PBE gives ullmannite-type NiSbSe a shear modulus of elasticity of 47 GPa and a tensile modulus of 121 GPa. r2SCAN predicts that TaMo2C2 (space group R-3m, no. 166) has a shear modulus of elasticity of 113.5 GPa and a tensile modulus of 303 GPa. r2SCAN predicts that ScPd2Tl (space group Fm-3m, no. 225) has a shear modulus of elasticity of 33 GPa and a tensile modulus of 91 GPa. r2SCAN predicts that NbMo2Si6 (space group I4/mmm) (no spin) has a shear modulus of elasticity of 174 GPa and a tensile modulus of 406 GPa. r2SCAN gives HfMnCo2 (space group Fm-3m) a shear modulus of elasticity of 81.9 GPa and a tensile modulus of 211 GPa. r2SCAN predicts that La2EuS4 (space group I-42d, no. 122) has a shear modulus of elasticity of 38 GPa and a tensile modulus of 96 GPa. r2SCAN gives Pa2O (space group I41/amd) a shear modulus of elasticity of 70.4 GPa and a tensile modulus of 180 GPa. r2SCAN+rVV10 predicts that Rb2GeTeO6 (space group P-31c, no. 163) has a shear modulus of elasticity of 43 GPa and a tensile modulus of 109 GPa. PBE predicts that TaV4SnC3 (space group Pmn21, no. 31) has a shear modulus of elasticity of 105 GPa and a tensile modulus of 267 GPa. r2SCAN+rVV10 gives Mg2Pb (space group Fm-3m) a shear modulus of elasticity of 33 GPa and a tensile modulus of 80 GPa. In the lab, it shows a shear modulus of 28.3 GPa and a Young's modulus of 68.2 GPa. r2SCAN+rVV10 gives TlCl3 (space group C2/m, no. 12) a shear modulus of elasticity of 7 GPa and a tensile modulus of 19 GPa. r2SCAN gives ZrCo3B2 (space group P6/mmm, no. 191) a shear modulus of elasticity of 153.5 GPa and a tensile modulus of 386 GPa. r2SCAN predicts that ScPtHg (space group F-43m) has a shear modulus of elasticity of 6 GPa and a tensile modulus of 17 GPa. r2SCAN predicts that Cr3Ge (space group Pm-3n) (no spin) has a shear modulus of elasticity of 147 GPa and a tensile modulus of 369 GPa. r2SCAN gives LaNi2In (space group Pmma, no. 51) a shear modulus of elasticity of 28.2 GPa and a tensile modulus of 76 GPa. r2SCAN predicts that LaNi4Si (space group Cmmm, no. 65) has a shear modulus of elasticity of 57.9 GPa and a tensile modulus of 154 GPa. r2SCAN gives Hf2(CN2)N2 (space group Immm) a shear modulus of elasticity of 36 GPa and a tensile modulus of 101 GPa. r2SCAN predicts that YMgAl4 (space group P63mc, no. 186) has a shear modulus of elasticity of 31 GPa and a tensile modulus of 82 GPa. r2SCAN+U gives MnAl2O5 (space group C2/c, no. 15) a shear modulus of elasticity of 138 GPa and a tensile modulus of 345 GPa. r2SCAN predicts that VSi2 (space group I4/mmm) has a shear modulus of elasticity of 137.1 GPa and a tensile modulus of 330 GPa. Experimentally, VSi2 (P6222) has a shear modulus of 147.9 GPa (single crystal, Hill average of measured single-crystal elastic constants) and a Young's modulus of 331 GPa. r2SCAN gives Re6BeB2 (space group P6222, no. 180) a shear modulus of elasticity of 176 GPa and a tensile modulus of 457 GPa. r2SCAN predicts that FeTcF6 (space group R-3, no. 148) has a shear modulus of elasticity of 25.4 GPa and a tensile modulus of 58 GPa. r2SCAN+rVV10 predicts that ScF3 (space group Cmmm, no. 65) has a shear modulus of elasticity of 15.3 GPa and a tensile modulus of 38 GPa. r2SCAN predicts that Y2NbBe4S (space group P-6m2) has a shear modulus of elasticity of 78 GPa and a tensile modulus of 185 GPa.